First-principles data

* trigonal Fe4AlGe (space group P3m1, trigonal), NM calculation: r2SCAN meta-GGA atomic volume 11 Å³ per atom
* hexagonal Ta2V3Os (space group P6_3/mmc, hexagonal): r2SCAN meta-GGA atomic volume 15 Å³ per atom
* PdAs2 (space group Pa-3): r2SCAN+rVV10 atomic volume 18 Å³ per atom; vs measured: volume = 17.87 Å³/atom (diffraction)
* orthorhombic LaNiCd (space group Cmcm, orthorhombic): r2SCAN meta-GGA atomic volume 22 Å³ per atom
* monoclinic LuY7Ta24N48 (space group Cm, monoclinic): r2SCANh atomic volume 11 Å³ per atom
* trigonal Nd5Ge3C (space group P-31m, trigonal): r2SCAN meta-GGA atomic volume 26 Å³ per atom
* CaAl2Sb2O7 (space group R32): r2SCAN meta-GGA atomic volume 15 Å³ per atom
* tetragonal Mg2Rh (space group I4/mmm, tetragonal): r2SCAN meta-GGA atomic volume 17 Å³ per atom
* orthorhombic Sn8Ge7IrF48 (space group Fmmm, orthorhombic): r2SCAN0 atomic volume 18 Å³ per atom
* orthorhombic TiNb2N4 (space group Cmcm, orthorhombic): r2SCAN meta-GGA atomic volume 11 Å³ per atom
* Heusler Fe2TiAl: r2SCAN meta-GGA atomic volume 12 Å³ per atom
* monoclinic CrSb2 (space group C2/c, monoclinic): r2SCAN meta-GGA atomic volume 25 Å³ per atom; vs measured: CrSb2 (Pnnm): volume = 22.59 Å³/atom (diffraction)